First-principles data

In₄B₂As₃P₃ (P1); PET-OMAD-S (machine-learned potential); volume per atom 21.2 Å³/atom
MgSiO3 (C2/m), (100) surface, 18.8 Å film; LAK (remark: doubtful: it includes the strain energy of another functional's geometry); surface energy per unit area 0.38 J m-2
Al₂GaPAs₂ (Cm), Te(P) center, 1 in 6; PET-OMAD-S (machine-learned potential); substitution energy 0.48 eV
(112̄0)-oriented ZnCdS₂ surface (R3m), 5.9 Å film; HSE06@PBE; calculated minimum vertical band gap 3.075 eV
Zr₂HfSe₆ (P3̄1m), 2D slab, 2 layers; PBE+D3(BJ); cleavage energy E_cl 0.46 J m-2
PdCo (Pmmn); r2SCAN; DOS near E_F (about ±0.2 eV) 0.901 states/eV per atom; average v_F 3.480 10⁵ m/s; near-E_F spin polarization -73.29 %; maximum local spin moment 2.075 μ_B [experiment: PdCo (phase not stated): ordered moment = 1.97 μB (for Co, neutron diffraction)]
GeAs (P4/mmm); r2SCAN; calculated electronic band gap 0.00 eV [experiment: GeAs (monoclinic layered, C2/m): band gap = 0.8 eV (single crystal, 77 K, scanning tunnelling spectroscopy)]
AlInSc₃N₅ (I4mm); PBE; hole eff. mass (directional harmonic avg.) 0.349 m₀
wurtzite MgO; PBE; lattice parameter along the a axis 3.312 Å; c lattice constant 5.112 Å; calculated density 2.756 g/cm3; average nearest-neighbor distance ⟨d_NN⟩ 1.990 Å; shortest interatomic distance 1.990 Å [experiment: MgO (Fm-3m): density = 3.58 g/cm³ (Irtran 5)]
D019 Ni₃Zr, neutral V(Ni) center, 24-atom cell; r2SCAN; mean outward relaxation of the nearest neighbours around the defect -0.006 Å; displacement d_max of the most displaced host atom 0.084 Å
AlNiCuAg (F4̄3m), neutral V(Cu) center, 32-atom cell, from the pure elements; PET-MAD-S 1.6 (machine-learned potential); defect formation enthalpy ΔH_f 0.64 eV
(001)-oriented Cu₅Mn surface (P2/m), 12.7 Å film; PBE; DOS near E_F (about ±0.2 eV) 0.450 states/eV per atom; near-E_F spin polarization -26.15 %; maximum local spin moment 3.322 μ_B
CoFe₂Mn (P4mm); MEAM (force field); Hill-averaged shear modulus G_H 64.42 GPa; E_VRH 172.4 GPa; C11 207.4 GPa; C12 167.5 GPa; C13 152.3 GPa; C33 241.3 GPa
ZnCd₅O₆ (P3̄m1), neutral Zn(Cd) center (site 2 of 3), 36-atom cell; PBEsol; calculated energy of the lowest unoccupied state relative to the highest occupied state 0.000 eV
TiHfNi₂O₆ (R3); PBE (remark: doubtful); maximum local spin moment 1.544 μ_B
RuIrGaAl (P4mm); PET-OMat-S (machine-learned potential); Hill-averaged shear modulus G_H 103.7 GPa; E_VRH 267.1 GPa; C11 351.1 GPa; C12 139.1 GPa; C13 141.3 GPa; C33 351.0 GPa
SnZn₄SiO₈ (I4̄); PBEsol; lattice parameter along the a axis 7.150 Å; c lattice constant 6.742 Å
(112̄0)-oriented AlGa₂As₂Sb surface (P3m1), 6.3 Å film; optB88-vdW; ionization energy 5.05 eV
AlGa₃N₃As (P3m1), neutral V(Ga) center (next to 4 N), 32-atom cell, from the pure elements; PBEsol (remark: doubtful); defect formation enthalpy ΔH_f 1.47 eV
(100)-oriented α-cristobalite-like CO₂ surface (P4₁2₁2), 6.1 Å film; PBE; ionization energy 9.41 eV
B1 ScN; PBEsol; E_f -2.11 eV/atom [experiment: formation enthalpy = -284.5 kJ/mol (single crystal, 298 K)]
RuHf, thin film exposing the (110) face, about 9 Å thick; LDA; DOS near E_F (about ±0.2 eV) 0.588 states/eV per atom
(101̄0)-oriented MgCd₅S₅Se surface (P31m), 6.2 Å film; r2SCAN+D3(BJ)-ATM; electron affinity 3.73 eV
CdI2-type HfSe₂, 2D slab, 2 layers; LDA; electron affinity 5.32 eV